Simulation summary

Crystal, Symmetry, Case, measured, Method, Remark, Result
potassium silver selenide (K5AgSe3), P-62m, -, -, LDA, doubtful: it includes the strain energy of another functional's geometry, E_f -0.83 eV atom⁻¹
La2ScFeO6, P4/mmm, -, -, LDA, -, cell volume per atom 11.6 Å3/atom
ordered Si0.625Ge0.375, P-43m, -, -, GLLB-SC, -, reciprocal of the direction-averaged inverse hole effective mass 0.180 m0
gold indium iodide (AuInI4), C2/m, at 1 GPa, -, BLYP+D3, -, cell volume per atom 36.2 Å3/atom
W, -, -, "density = 19.4 g/cm³ (wire), a = 3.17 Å (bcc, 298 K)", PBEsol, -, "density 19.47 g/cm3; average nearest-neighbor distance 2.731 Å; lattice constant a 3.153 Å; ⟨d_NN⟩ (W site, 8-fold coordination) 2.731 Å"
Ta-Ru-Ag-Co compound TaRuAgCo, Pmmm, -, -, LDA, -, magnetization M 0.16 μ_B/atom
niobium aluminum nitride (NbAlN2), P-3m1, "+2.4% biaxial strain in the (0001) plane, other dimensions held", -, r²SCAN, -, calculated electronic band gap 0.00 eV
ScGaO3, R3c, -, -, PBE, -, cell volume per atom 11.0 Å3/atom
diamond (C), -, +2.4% biaxial strain in the (001) plane, "unstrained C (diamond, Fd-3m): smallest direct gap = 7.3 eV", PBEsol0, -, calculated E_g^dir 7.048 eV
ScGe2TaO6, Fm-3m, -, -, SevenNet-l3i5 (machine-learned potential), -, cell volume per atom 12.9 Å3/atom
Ag-In compound Ag7In3, P3m1, -1.5% biaxial strain in the (0001) plane, -, r2SCAN+rVV10, -, "near-Fermi-level density of states (DOS, window half-width ≈ 0.2 eV) 0.307 states/eV per atom"
gallium aluminum nitride (Ga5AlN6), Cm, -2.4% uniaxial strain along [010], -, PBE, -, average electron effective mass 0.19 m0
SnPb3CGe3, Cm, -, -, SevenNet-0 (machine-learned potential), -, E_f 0.56 eV atom⁻¹
CuAu-ordered Ga2AsP, P-4m2, +1% biaxial strain in the (001) plane, -, PBE, -, lattice constant a 4.016 Å; c-axis lattice parameter 5.577 Å; density 4.529 g/cm3; average nearest-neighbor distance 2.430 Å; minimum first-shell distance around As 2.474 Å; longest As bond length in the first coordination shell 2.474 Å
WMoN2, Pmm2, -3% biaxial strain in the (100) plane, -, PBEsol, -, cell volume per atom 9.7 Å3/atom
1T-SnSSe, -, -2.4% biaxial strain in the (0001) plane, "SnSSe (alloy, P-3m1): band gap = 1.59 eV (nanostructure, diffuse reflectance)", GW (G0W0 from PBE), -, calculated electronic band gap 1.21 eV
Si3GeSn2, I-4m2, -, -, GFN1-xTB (tight binding), -, lowest q = 0 optical phonon frequency ν_opt (minus sign if imaginary) 28.46 cm^-1
AlGaO3, R-3, -3% biaxial strain in the (0001) plane, -, PBEsol, -, lattice constant a 4.740 Å; c-axis lattice parameter 13.52 Å; density 5.481 g/cm3; average nearest-neighbor distance 1.852 Å; minimum first-shell distance around Al 1.843 Å; longest Al bond length in the first coordination shell 1.934 Å
Ni-Cu-Al compound NiCu2Al3, P4/mmm, on the lattice of PtCu2Al3, -, PBE, -, "near-Fermi-level density of states (DOS, window half-width ≈ 0.2 eV) 0.281 states/eV per atom"
Fe-Pt-Pd-Ni compound Fe2PtPdNi4, Pmmm, +1% biaxial strain in the (001) plane, -, PBEsol, -, longest Fe bond length in the first coordination shell 2.585 Å; (001) out-of-plane strain -1.122 %
ZrWGa6, C2/m, -1% biaxial strain in the (010) plane, -, MACE-MPA-0 (machine-learned potential), -, cell volume per atom 16.0 Å3/atom
lanthanum scandium oxide (La5ScO9), R3, -, -, PBEsol, -, average electron effective mass 1.08 m0
strontium aluminum hafnium oxide (SrAl2HfO6), P4/mmm, -, -, PBE, -, E_f -2.92 eV atom⁻¹
Ti-Co-Be compound TiCo2Be, Fm-3m, -, -, PBE, -, "density 6.657 g/cm3; average nearest-neighbor distance 2.419 Å; lattice constant a 5.587 Å; ⟨d_NN⟩ (Be site, 8-fold coordination) 2.419 Å"
TiSi3O8, R3m, -, -, SevenNet-l3i5 (machine-learned potential), -, E_f -2.82 eV atom⁻¹
scandium lutetium aluminum oxide (ScLuAl2O6), I-42m, -, -, HSEsol, -, calculated electronic band gap 4.71 eV
niobium sulfide (NbS2), -, isolated sheet, -, PBE, -, vacuum work function 6.07 eV
GaBNP, P-6m2, -2.4% biaxial strain in the (0001) plane, -, RPBE+D3, -, strain energy E_s 35.14 meV per atom; average in-plane stress (tensile positive) -15.82 GPa
ZrWSe2Te2, P3m1, -, -, rev-vdW-DF2, -, "near-Fermi-level density of states (DOS, window half-width ≈ 0.4 eV) 0.459 states/eV per atom"
yttrium scandium aluminum nitride (Y2ScAlN4), R-3m, -, -, vdW-DF-cx, doubtful: it includes the strain energy of another functional's geometry, E_f -1.73 eV atom⁻¹
iridium palladium germanide (IrPdGe), P6_3/mmc, -, -, MACE-MPA-0 (machine-learned potential), -, cell volume per atom 14.7 Å3/atom
GeSb2Te4, -, "isolated sheet, +1.5% biaxial strain in its plane", -, PBEsol, doubtful: the gap is so narrow that the bands may be inverted, average electron effective mass 0.09 m0